Formula & Space group & Case & expt. & Method & Computed band-gap energy [eV] \\
\hline
SrSi2 & P4332 & (001) surface, 6.6 Å film & bulk SrSi2 (P4332): band gap 0.04 eV (polycrystal, electrical transport) & DFT (r2SCAN) & 0.00 \\
monoclinic Co$_{4}$NiPt$_{2}$ & C2/m, #12 & (100) face, d$_{slab}$ = 8.5 Å & - & optB88-vdW & 0.00 \\
vacancy-ordered double perovskite Cl$_{6}$Cs$_{2}$Sn & - & (111) face, d$_{slab}$ = 6.0 Å & bulk Cl6Cs2Sn (vacancy-ordered double perovskite, Fm-3m): band gap 3.9 eV & DFT (r2SCAN) & 3.53 \\
PbS & - & sheet & - & DFT (PBE) & 1.68 \\
YAl3N4 & Cmmm & - & - & HSE03 & 2.67 \\
Al5NP4 & Imm2 & (100) surface, 5.6 Å film & - & PBE+D3(BJ) & 0.45 \\
trigonal AuSScSe & P3m1, #156 & - & - & hybrid DFT (HSE06) & 0.67 \\
wurtzite OZn & - & (10$\bar{1}$0) face, d$_{slab}$ = 11.4 Å & bulk OZn (P63mc): band gap 3.4 eV (0 K) & HSE06@PBE & 2.50 \\
hexagonal BN & P$\bar{6}$m2, #187 & isolated sheet, 3L & BN (P-6m2): optical gap 6.15 eV (nanostructure, 1 layer, 4 K, deep-UV reflectance contrast) & LDA (VWN) & 4.24 \\
monoclinic ZrO2 & P21/c & (001) surface, 5.3 Å film & bulk ZrO2 (P21/c): band gap 5.5 eV & HSE06@PBE & 5.82 \\
tiemannite (HgSe) & - & (110) face, d$_{slab}$ = 11.1 Å & bulk HgSe (F-43m): band gap 0.0 eV (zero-gap material) & HSE06+D3(BJ) & 0.95 \\
BaAgAs & P63/mmc & - & - & optB88-vdW & 0.00 \\